First-principles data

Formula	Symmetry	System	Functional	Remark	Result	expt.
PtPdSe₄	No. 14	-	rev-vdW-DF2	-	volume 22.3 Å³ per atom	-
Fe2Pt3Ni3	Cmmm	-	EAM (force field)	-	lowest optical phonon at the zone centre (negative if imaginary) 69.92 cm⁻¹	-
Sc2Ge2Te5	P-3m1	-	PBE+D2	-	theoretical band gap 0.56 eV	-
AlBN₂	No. 160	-	PBE	-	theoretical smallest direct gap 3.927 eV	-
PbVO₃	No. 99	spins alternating (110) planes	PBEsol	-	density 7.658 g/cm³; mean distance to the nearest neighbour 1.928 Å	-
Li₃V₃S₅Se	No. 8	+1.5% biaxial strain in the (001) plane, other dimensions held	PET-OMAD-S (machine-learned potential)	-	energy relative to the unstrained cell 3.777 meV/atom; mean in-plane stress, positive in tension 2.682 GPa	-
ordered Ga₀.₅Al₀.₅Sb	No. 216	-	LDA	doubtful: the gap is so narrow that the bands may be inverted	electron effective mass 0.03 electron masses	-
ordered Mg₀.₅Zn₀.₅O	No. 156	-	GW (G₀W₀@PBEsol)	-	theoretical smallest direct gap 3.588 eV	Mg0.5Zn0.5O (alloy, P63mc): band gap 4.5 eV (film)
ordered HgS₀.₅Se₀.₅	No. 156	-3.6% biaxial strain in the (0001) plane	Stillinger-Weber (force field)	-	lowest optical phonon at the zone centre (negative if imaginary) 49.41 cm⁻¹	-
PrSmO₃	No. 156	-	r2SCAN	-	largest spin moment on one atom 5.071 μB	-
BaPbTi2O6	Imm2	-1.5% biaxial strain in the (001) plane	PBE	-	longest distance from Ti to its first shell of neighbours 1.984 Å; strain normal to the (001) plane 0.992 %	-
YSc2N3	Immm	-	PBE	-	lattice constant a 3.284 Å; lattice constant b 4.676 Å; lattice constant c 9.874 Å; density 4.838 g/cm³; mean distance to the nearest neighbour 2.280 Å	-
SrNi₂As₂	No. 139	+2% biaxial strain in the (001) plane	PET-MAD-S 1.6 (machine-learned potential)	-	energy relative to the unstrained cell 5.383 meV/atom; mean in-plane stress, positive in tension 2.301 GPa	-
zirconium pentatelluride	No. 63	-	r2SCAN+SOC	doubtful: it includes the strain energy of another functional's geometry	formation energy -0.56 eV per atom	-
PdCo₂B	No. 62	-	PBEsol	-	theoretical band gap 0.00 eV	-
NbWS₄	-	two-dimensional crystal, +2% biaxial strain in its plane	PBE	-	work function 5.96 eV	-